Computed values

AlN, slab cut parallel to the (001) plane, ≈8 Å thick, Al → Sc substitution at the outermost Al sites | rSCAN | calculated band gap: 0.77 eV
LaZn3O4 in P-43m | MACE-MPA-0 (machine-learned potential) | shear modulus (Hill average): 17.73 GPa | Young's modulus (Hill average): 50.22 GPa | highest zone-centre vibration of the computed cell: 453.4 cm⁻¹ | energy of mixing from ZnO and LaO in the F-43m structure: 20.29 meV/atom | Poisson's ratio (Hill average): 0.416 | longitudinal speed of sound in a polycrystal: 4.707 km/s
α-Ti, substitutional Mo dopant, 1-in-36 doping, with +1.6% equibiaxial strain parallel to (0001) | DFT-PBEsol | density of states within about 0.4 eV of the Fermi level: 1.266 states/eV per atom
zinc-blende ZnS in F-43m | DFT-PBE | lattice constant a: 5.447 Å [experiment: a = 5.42 Å (zinc blende, 300 K)]
(0001)-oriented α-Zr surface in P6_3/mmc, 12.9 Å thick film | DFT-PBEsol | density of states within about 0.2 eV of the Fermi level: 1.285 states/eV per atom
ordered MgS0.75Te0.25 in Pm | DFT-PBEsol | energy of formation: -1.26 eV per atom
IrCo2Ni in P21/m | PET-OMat-S (machine-learned potential) | shear modulus (Hill average): 108.7 GPa | Young's modulus (Hill average): 276.5 GPa | Poisson's ratio (Hill average): 0.272 | longitudinal speed of sound in a polycrystal: 5.197 km/s | transverse speed of sound in a polycrystal: 2.910 km/s | elastic Debye temperature: 422.1 K
Li2CrF6 in P42/mnm, (100) surface, 4.6 Å film | DFT-PBEsol | electron affinity: 7.55 eV
(010)-oriented ordered Ga0.4Al0.6Sb surface in Cm, 6.6 Å thick film | DFT-PBE | surface energy: 0.53 J/m²
SiSn in P63/mmc, (11-20) surface, 7.6 Å film | DFT-PBE | work function: 4.45 eV
rock-salt YN | HSE06@PBE | calculated band gap: 1.28 eV [experiment: band gap 1.5 eV]
ScAuGe in P63mc, (10-10) surface, 7.5 Å film | MACE-MPA-0 (machine-learned potential) | surface energy: 1.24 J/m²
(11-20)-oriented ordered Hg0.5Cd0.5 surface in R-3m, 14.2 Å thick film | DFT-PBE | work function: 4.05 eV
ordered Sc0.6In0.4N in Immm | MACE-MPA-0 (machine-learned potential) | lowest optical phonon at the zone centre (negative if imaginary): 98.97 cm⁻¹
(11-20)-oriented ordered In0.25Al0.75P surface in P3m1, 9.9 Å thick film | DFT-PBE | surface energy: 0.68 J/m²
Bi3Sb3Se3TeS5, 2D sheet | DFT-r2SCAN (remark: doubtful: it includes the strain energy of another functional's geometry) | energy of mixing from BiSbSeTe2 and BiSbSeS2 as such sheets: -3.475 meV/atom
PbSi2Ge3 in Imm2 | DFT-PBEsol | energy of formation: 0.14 eV per atom
beta-GaSe in P6_3/mmc, 2D sheet, 1-layer | PBE+D3(BJ) | ionization potential: 5.84 eV [experiment: GaSe (P-6m2): ionisation energy 5.4 eV (ultraviolet photoemission in ultrahigh vacuum)]
ordered Mg0.75Cd0.25F2 in P2/m, neutral F vacancy defect (site 4 of 4), 24 atoms per supercell, pure elements as reference | DFT-r2SCAN | defect formation energy: 7.04 eV
PtLi2H2 in I4/mmm | DFT-PBEsol | calculated band gap: 0.00 eV
ZrMoN2 in P-6m2 | DFT-PBEsol | density of states within about 0.4 eV of the Fermi level: 0.287 states/eV per atom
(001)-oriented CoPtSi2 surface in P2_1, 4.7 Å thick film | MACE-MPA-0 (machine-learned potential) | surface energy: 0.81 J/m²
InAlSe3 in R32 | DFT-PBEsol | energy of formation: -0.63 eV per atom
(001)-oriented tetragonal LaNbO4 surface, 5.7 Å thick film | WC | surface energy: 0.74 J/m²